DFT results

formula  symmetry  system  method  remark  result  measured
InGa2P2Sb  Imm2, orthorhombic  under biaxial strain of +0.5% in the (010) plane  PET-OMAD-S (machine-learned potential)  -  volume 24.3 Å³/atom  -
LaCsSeTe  R3m  -  DSH  -  calculated band gap 2.94 eV  -
NpO2F2 (neptunyl(VI) fluoride)  R-3m, rhombohedral  ε_[11-20] = +3%, uniaxial  HSE06+D3(BJ)  -  net magnetic moment μ 0.20 Bohr magnetons per atom  -
As4N6O  Pnnm, orthorhombic  cell parameters taken from P4N6O  DFT-HSE06  -  calculated smallest valence-to-conduction band gap at the same k-point 3.944 eV; hole eff. mass (directional harmonic avg.) 1.844 mₑ  -
Nb6AlGaC2  Amm2, orthorhombic  under biaxial strain of +1% in the (010) plane  DFT-r2SCAN  -  distance from niobium to the furthest atom in its first coordination sphere 2.203 Å; lattice strain perpendicular to the (010) planes -1.049 %  -
CrSn3  I4/mmm, tetragonal  -  DFT (LDA)  -  calculated band gap 0.00 eV  -
C2HgN2Se2  P2_1/c, monoclinic  uniaxial [010] strain of -3%, laterally clamped  rVV10  -  calculated band gap 1.74 eV  -
TiAl2  Pmmn  +0.75% biaxial strain in the (001) plane  DFT-PBEsol  -  volume 16.4 Å³/atom  unstrained TiAl2 (Cmmm): volume 16.09 Å³/atom (diffraction)
Zr2NbRh2  Immm, orthorhombic  -  WC  -  density of states N(E) averaged over approximately E_F ± 0.2 eV 0.939 states/eV per atom  -
LiO  Fm-3m  -  PBEsol+D3(BJ)  doubtful: it includes the strain energy of another functional's geometry  relative total energy (P63/mmc phase taken as zero) 522.1 meV/atom  -
Ni2CuSn  Fm-3m, cubic  ε_[110] = +2%, uniaxial  PBEsol+DMFT  -  calculated band gap 0.00 eV  -
Cd3Mg3S2Se4  P3m1  -2% uniaxial strain along [11-20]  DFT-HSE06  -  calculated band gap 2.18 eV  -